DFT (PBE) predicts that IrCu<sub>3</sub>Al<sub>8</sub> in No. 5 has an average volume per atom of 15 Å^3/atom.
DFT (PBE) predicts that Hf<sub>3</sub>ZrTa<sub>2</sub>N<sub>6</sub> in No. 5 ([001] axis strained uniaxially by +1.2%) has an average volume per atom of 11 Å^3/atom.
MACE-MPA-0 (machine-learned potential) predicts that Fe<sub>3</sub>Co<sub>4</sub>Ni<sub>2</sub>Si<sub>3</sub> in No. 164 ((0001) plane strained biaxially by -2%) has an average volume per atom of 11 Å^3/atom.
MACE-MPA-0 (machine-learned potential) gives Pd3Rh3SbBi5 in Cm an average volume per atom of 22 Å^3/atom.
PET-MAD-S 1.6 (machine-learned potential) gives TiNiAl<sub>2</sub> in No. 26 an average volume per atom of 14 Å^3/atom.
PET-OMat-S (machine-learned potential) gives Fe<sub>3</sub>NiSb<sub>3</sub>As<sub>5</sub> in No. 6 an average volume per atom of 18 Å^3/atom.
DFT (PBEsol) predicts that In4AlP5 in R3m has an average volume per atom of 24 Å^3/atom.
DFT (PBEsol) predicts that CaBi<sub>3</sub> in No. 221 has an average volume per atom of 30 Å^3/atom.
DFT (PBE) predicts that YFe<sub>3</sub> in No. 166 has an average volume per atom of 15 Å^3/atom.
PET-OMat-S+D3(BJ) (machine-learned potential) gives K<sub>2</sub>SrH<sub>2</sub>Br<sub>2</sub> in No. 123 (at 4 GPa) an average volume per atom of 26 Å^3/atom.
PET-OMat-S (machine-learned potential) gives SrPbSn<sub>2</sub>Se<sub>6</sub> in No. 123 an average volume per atom of 30 Å^3/atom.
DFT (PBE) predicts that rocksalt cadmium sulfide in No. 225 has an average volume per atom of 21 Å^3/atom. As measured, CdS (F-43m) has a volume of 24.81 Å³/atom (diffraction).
PBE+D3(BJ) gives PtNiSe<sub>2</sub> in No. 160 an average volume per atom of 18 Å^3/atom.
PET-OMat-S (machine-learned potential) gives Mn<sub>3</sub>SnN in No. 166 ((0001) plane strained biaxially by +0.5%) an average volume per atom of 12 Å^3/atom.
PBE+D3(BJ) gives Mo₃ReS₈ in Pmm2, #25 an average volume per atom of 17 Å^3/atom.
PET-MAD-S 1.6 (machine-learned potential) gives HfZr2TiN4 in C2/m (+2% uniaxial strain along [001]) an average volume per atom of 12 Å^3/atom.
LDA+U gives GeSiO<sub>4</sub> in No. 186 an average volume per atom of 19 Å^3/atom.
GFN1-xTB (tight binding) predicts that In2Ga3P5 in R3m has an average volume per atom of 24 Å^3/atom.
MACE-MPA-0 (machine-learned potential) gives scandium niobate in No. 115 (at 8 GPa) an average volume per atom of 10 Å^3/atom.
DFT (PBE) predicts that scheelite strontium tungstate (at 2 GPa) has an average volume per atom of 15 Å^3/atom.
PBE+D3(BJ) gives CdAsTe<sub>3</sub> in No. 12 an average volume per atom of 31 Å^3/atom.
rev-vdW-DF2 predicts that H<sub>4</sub>SnN<sub>2</sub>F<sub>2</sub> in No. 12 has an average volume per atom of 9 Å^3/atom. Experimentally, it has a volume of 9.46 Å³/atom (293 K, diffraction).
rev-vdW-DF2 gives WMoS<sub>3</sub>Se in No. 156 ((0001) plane strained biaxially by +1.6%) an average volume per atom of 19 Å^3/atom.
MACE-MPA-0 (machine-learned potential) predicts that InAlN<sub>2</sub> in No. 31 has an average volume per atom of 13 Å^3/atom.